Q: What does r2SCAN meta-GGA give for CrRuFeGa (space group F-43m, cubic)?
A: The reflectivity at 589 nm is 60.27 %, the real part of the complex refractive index at 589 nm is 3.939, the real part of the complex refractive index at 193 nm is 1.217 and the imaginary part of the refractive index at 193 nm is 2.163.

Q: What does DFT (PBEsol) give for CaTiH4 (space group R-3m) (on the lattice of SrTiH4)?
A: The elastic stiffness constant C33 is 122.7 GPa, the elastic stiffness constant C44 is 46.51 GPa, the Poisson's ratio (Hill) is 0.180, the vL (polycrystal) is 6.572 km s⁻¹, the polycrystalline transverse sound velocity is 4.104 km s⁻¹ and the θD from elastic constants is 617.4 K.

Q: What does SevenNet-0 (machine-learned potential) give for CuCr2S4 (space group I41/amd, tetragonal)?
A: The mean atomic volume is 17 Å3/atom.
In experiments on CuCr2S4 (Fd-3m), the volume is 16.86 Å³/atom (diffraction).

Q: What does DFT (PBEsol) give for Zr2ScRu3 (space group Immm)?
A: The formation enthalpy is -0.4 eV/atom.

Task: estimate the DFT-LDA result for CoCu (space group P-3m1, trigonal).
Answer: formation enthalpy 0.0 eV/atom

Task: estimate the PET-OMat-S (machine-learned potential) result for Hf8V3CrIr4 (space group Pm-3m, cubic).
Answer: compression modulus 171 GPa

Task: estimate the DFT (PBEsol) result for RuNi2Al3 (space group P-3m1, trigonal) (+1.5% (11-20) biaxial strain).
Answer: DOS near EF (about ±0.2 eV) 0.516 states/eV per atom, E_strained − E_unstrained 5.549 meV/atom and avg. in-plane stress (+ = tension) 4.662 GPa

Q: What does r2SCAN meta-GGA give for β-ZrSi (under uniaxial strain of +2.25% in the [100] direction)?
A: The distance from silicon to the furthest atom in its first coordination sphere is 2.939 Å and the mean transverse strain ε_trans is -0.588 %.

Q: What does TASK give for hexagonal LiO (under uniaxial strain of -0.75% in the [1-100] direction)?
A: The median energy of optical transitions is 12.71 eV.

Q: What does PET-OMat-S (machine-learned potential) give for Cu2MnSiSSe3 (space group Cm)?
A: The softest optical mode frequency at q = 0 (negative if unstable) is 60.02 cm^-1.

Q: What does HSE06 hybrid DFT give for Mg3ZnCd2S4Se2 (space group P1, triclinic) (remark: doubtful: it includes the strain energy of another functional's geometry)?
A: The formation enthalpy is -1.2 eV/atom.

Task: estimate the SevenNet-0 (machine-learned potential) result for Hf2Rh (space group I4/mmm, tetragonal) (remark: without LO-TO splitting).
Answer: highest Γ-point phonon frequency 131 cm^-1

Q: What does PET-OMat-S (machine-learned potential) give for U2OsC2 (space group I4/mmm, tetragonal) (remark: without LO-TO splitting)?
A: The highest Γ-point phonon frequency is 596 cm^-1.

Q: What does HSE06+D3(BJ) give for sudovikovite (PtSe2) (under uniaxial strain of +0.5% in the [11-20] direction)?
A: The calculated band gap is 0.0 eV.
Experiment gives PtSe2 (1T, P-3m1) a band gap of 0.62 eV (film, bilayer, scanning tunneling spectroscopy).

Task: estimate the HSE06 hybrid DFT result for ZrFeSi (space group P4/nmm, tetragonal).
Answer: compression modulus 151 GPa

Task: estimate the SevenNet-l3i5 (machine-learned potential) result for Ba2CoNi3P8 (space group P-4m2, tetragonal).
Answer: elastic stiffness constant C44 38.17 GPa, Poisson's ratio (Hill) 0.340, vL (polycrystal) 5.204 km s⁻¹, polycrystalline transverse sound velocity 2.562 km s⁻¹ and θD from elastic constants 328.5 K

Task: estimate the DFT (PBEsol) result for MnZnF4 (space group C2/c, monoclinic).
Answer: formation enthalpy -2.2 eV/atom

Task: estimate the PET-OMat-S (machine-learned potential) result for Co8NiPd (space group P3m1, trigonal) (remark: without LO-TO splitting).
Answer: highest Γ-point phonon frequency 291 cm^-1

Q: What does PET-MAD-S 1.6 (machine-learned potential) give for Sr3Mg2Ag2As4 (space group P-3m1, trigonal)?
A: The mean atomic volume is 25 Å3/atom.

Q: What does HSE06 hybrid DFT give for In4Al3P6Sb (space group R3m) (on the lattice of In4Al3As6Sb)?
A: The calculated band gap is 0.7 eV.

Task: estimate the DFT (PBEsol) result for a sheet of WTiSeS3.
Answer: formation enthalpy -0.9 eV/atom

Task: estimate the HSE06 hybrid DFT result for In3PAs2 (space group Imm2, orthorhombic) (+0.8% (001) biaxial strain).
Answer: calculated band gap 0.6 eV
Experiment gives unstrained In3PAs2 (alloy, F-43m) a band gap of 0.7 eV (0 K, transmission edge and photoluminescence).

Q: What does r2SCAN meta-GGA give for PbCd2SeTe2 (space group P3m1, trigonal) (at p = 0.5 GPa)?
A: The CBM effective mass is 0.23 m_e.

Task: estimate the HSE06 hybrid DFT result for Hf2TlN (space group R3m, rhombohedral).
Answer: calculated band gap 0.0 eV

Task: estimate the DFT (PBEsol) result for Ti2CrCN2 (space group Fmm2, orthorhombic) (at p = 4 GPa).
Answer: mean atomic volume 9 Å3/atom

Q: What does HSE12 give for Pt2CoNiAl4 (space group P4mm, tetragonal)?
A: The DOS near EF (about ±0.2 eV) is 0.259 states/eV per atom.

Task: estimate the HSE03 result for La2Ni4Sb2CN (space group C2/m, monoclinic) (under uniaxial strain of +1.5% in the [010] direction).
Answer: DOS near EF (about ±0.2 eV) 0.432 states/eV per atom, E_strained − E_unstrained 1.373 meV/atom and uniaxial stress (tension positive) 1.834 GPa

Q: What does DFT (PBEsol) give for BaMn3O4 (space group Cmmm)?
A: The formation enthalpy is -1.7 eV/atom.

Q: What does LAK give for antifluorite K2SnCl6 (remark: doubtful)?
A: The hole eff. mass (directional harmonic avg.) is 1.380 m_e.

Task: estimate the r2SCAN meta-GGA result for V6Cr2Mo3In (space group Immm, orthorhombic) (at p = 12 GPa).
Answer: mean atomic volume 13 Å3/atom

Task: estimate the DFT (PBEsol) result for Fe3Co3Pt2 (space group Fmmm, orthorhombic).
Answer: density 12.66 g/cm3, mean NN distance 2.571 Å, length of lattice vector a 7.253 Å, unit-cell parameter b 7.290 Å, c 7.290 Å and ⟨dNN⟩ (Pt site, 12-fold coordination) 2.573 Å

Q: What does MS1 give for WRh3 (space group P63/mmc, hexagonal) (remark: doubtful: it includes the strain energy of another functional's geometry)?
A: The formation enthalpy is -0.3 eV/atom.